{"formula": "BaSr2SnO", "sg": "P4/mmm, #123", "xc": "DFT-LDA", "average volume per atom [Å^3/atom]": 27.1}
{"formula": "RuPt", "sg": "Pmmn, #59", "xc": "HISS", "computed bandgap energy [eV]": 0.00}
{"formula": "V4CrMn", "sg": "P4/mmm", "xc": "GGA-PBEsol", "formation energy per atom [eV per atom]": -0.17}
{"formula": "Mg2Zn5STe6", "sg": "R3m", "xc": "r²SCANh", "computed direct band gap [eV]": 1.506}
{"formula": "Pt2NiCuAl2", "sg": "R3m, #160", "case": "sheared by +2.25% between the [1-100] and [11-20] axes", "xc": "PET-OMat-S (machine-learned potential)", "lowest Γ-point phonon frequency excluding acoustic modes (imaginary reported as negative) [1/cm]": 58.43}
{"formula": "PrMn2Ge2", "sg": "I4/mmm, #139", "xc": "HSE06 hybrid DFT", "computed bandgap energy [eV]": 0.00}
{"formula": "BeZn4Se5", "sg": "I-4m2", "xc": "PET-MAD-S 1.6 (machine-learned potential)", "Hill-averaged shear modulus G_H [GPa]": 33.51, "E_Hill [GPa]": 85.45, "stiffness matrix element C11 [GPa]": 114.2, "stiffness matrix element C12 [GPa]": 25.20, "stiffness matrix element C13 [GPa]": 49.31, "stiffness matrix element C33 [GPa]": 93.44}
{"formula": "SiS2", "sg": "Pna2_1, #33", "case": "biaxially strained by +0.75% in the (001) plane", "xc": "r2SCAN meta-GGA", "remark": "without LO-TO splitting", "highest-frequency Γ mode without LO–TO splitting [1/cm]": 570, "lab value": "unstrained SiS2 (bulk chain structure of edge-sharing tetrahedra, Ibam): highest zone-centre phonon = 630 cm⁻¹ (Raman)"}
{"formula": "BiNbO4", "sg": "Cmc2_1, #36", "xc": "rev-vdW-DF2", "computed direct band gap [eV]": 2.785, "lab value": "BiNbO4 (P-1): band gap = 3.36 eV (powder, diffuse reflectance)"}
{"formula": "SrZn2In", "sg": "F-43m", "case": "on the lattice of SrMg2In", "xc": "HISS", "computed bandgap energy [eV]": 0.00}
{"formula": "MgCu2SnTe4", "sg": "I-4", "xc": "GGA-PBEsol", "Hill-averaged shear modulus G_H [GPa]": 17.81, "E_Hill [GPa]": 47.63, "stiffness matrix element C11 [GPa]": 63.87, "stiffness matrix element C12 [GPa]": 41.51, "stiffness matrix element C13 [GPa]": 40.92, "stiffness matrix element C33 [GPa]": 63.28}
{"formula": "Tl2SBr6", "sg": "Fm-3m", "xc": "PET-OMAD-S (machine-learned potential)", "Hill-averaged shear modulus G_H [GPa]": 9.42, "E_Hill [GPa]": 24.52, "stiffness matrix element C11 [GPa]": 29.22, "stiffness matrix element C12 [GPa]": 16.30, "stiffness matrix element C44 [GPa]": 12.13, "frequency of the highest optical mode at Γ in the computed cell [1/cm]": 302.1}
{"formula": "LiTaRuGe", "sg": "F-43m", "xc": "GGA-PBEsol", "static dielectric constant ε_0": 36.8}
{"formula": "SrAg2S2", "sg": "I4_1/amd, #141", "xc": "PET-OMAD-S (machine-learned potential)", "bulk modulus K [GPa]": 41}
{"formula": "RbNaAg4Au2S4", "sg": "C2/m, #12", "xc": "r2SCAN meta-GGA", "formation energy per atom [eV per atom]": -0.45}
{"formula": "Li2YScSe2S2", "sg": "P2/m, #10", "xc": "PET-OMat-S (machine-learned potential)", "average volume per atom [Å^3/atom]": 20.7}